{"compound": "Zr₃C₂Sn", "space_group": "P6₃/mmc, #194", "experiment": "a = 3.358, c = 19.876 Å (polycrystal)", "method": "DFT-r2SCAN", "unit-cell parameter a [Å]": 3.370, "c lattice constant [Å]": 20.04}
{"compound": "In₂Ga₄PAs₅", "space_group": "P3m1, #156", "system": "Pb-on-In substitution (Pb(In)) (next to 1 As and 3 P), doped with 25% lead", "method": "DFT-r2SCAN", "unit-cell parameter a [Å]": 4.077, "c lattice constant [Å]": 20.56, "average bond length at the dopant site (4 nearest neighbors) [Å]": 2.766, "atomic volume change ΔΩ/Ω_0 [%]": 1.976}